First-principles data

BaSrZr2O6 in P4/mmm, -3% biaxial strain in the (001) plane by SevenNet-0 (machine-learned potential) → atomic volume 14.5 Å3/atom
2H-WSe2 in P63/mmc, -0.75% biaxial strain in the (0001) plane by r2SCAN → calculated bandgap 1.12 eV [experiment: unstrained WSe2 (2H, P63/mmc): band gap = 1.2 eV]
NaLaHfSnO6 in I-4, +1.6% uniaxial strain along [110], other dimensions held by PBEsol → hole effective mass m_h* harmonically averaged over directions 1.738 m_0, strain energy per atom 2.552 meV/atom, stress along the uniaxial loading direction (positive for tension) 4.238 GPa
monoclinic O3SiZn in C2/m, #12, uniaxially strained by -2.25% along [010], zero transverse strain by PBEsol (remark: doubtful) → hole effective mass m_h* harmonically averaged over directions 1.221 m_0
1T-SSeSn, biaxial ε_∥ = +1.2%, (0001) plane by HSE06@PBE → calculated direct band gap 1.651 eV
Cd3CuSn2O8 in Pm by SevenNet-l3i5 (machine-learned potential) → Hill shear modulus 36.22 GPa, Young's modulus (Voigt–Reuss–Hill average) 98.44 GPa
orthorhombic As2Nb3Sb2Ta in Pmm2, #25 by SevenNet-l3i5 (machine-learned potential) → atomic volume 19.8 Å3/atom
tetragonal As2GaIn4Sb3 in I-4m2, #119 by PBE → atomic volume 32.3 Å3/atom
rhombohedral Al2LaLuO6 in R32, #155 by r2SCAN+D3(BJ)-ATM → atomic volume 10.4 Å3/atom
trigonal Co2RhRu in P3m1, #156, biaxial ε_∥ = +0.75%, (0001) plane by PBEsol → ε_⊥ (normal to the (0001) plane) -0.511 %
cubic InLi2Sn in Fm-3m, #225, at 6 GPa by PBEsol (remark: doubtful) → mean Fermi speed 11.83 10⁵ m/s
rhombohedral Al5P3Sb2 in R3m, #160 by MACE-MPA-0 (machine-learned potential) → lowest ω_opt(Γ) (< 0 if imaginary) 46.35 cm-1
hexagonal CrGeMn3O7 in P63, #173 by PBE+U → magnetic moment per atom 1.42 Bohr magnetons per atom
L12 GaNi3, with the lattice vectors of Ni3Si by PBEsol (remark: without LO-TO splitting) → top zone-centre optical mode 308 cm-1
Ca3In2P4 in Pnnm, on the lattice of Ca3In2As4 by PBEsol → calculated bandgap 0.43 eV
beta-NaS in P63/mmc, +1% uniaxial strain along [0001], other dimensions held by revPBE → calculated direct band gap 1.294 eV